First-principles data

Q: What does r2SCAN0 give for SrGa$_{4}$O$_{7}$ (C2/c) (remark: without LO-TO splitting)?
A: The top optical phonon is 864 cm-1.

Q: What does r2SCANh give for hexagonal BaTiO3 (P63/mmc) (remark: without LO-TO splitting)?
A: The top optical phonon is 793 cm-1.
Experimentally, BaTiO3 (P4mm) has a highest zone-centre phonon of 515 cm⁻¹ (single crystal, Raman).

Q: What does DFT (r2SCAN) give for Gd$_{3}$GaO$_{6}$ (Cmc2$_{1}$) (remark: without LO-TO splitting)?
A: The top optical phonon is 663 cm-1.

Task: estimate the r2SCAN+U result for Sc$_{7}$V$_{9}$O$_{24}$ (P1) (remark: without LO-TO splitting).
Answer: top optical phonon 675 cm-1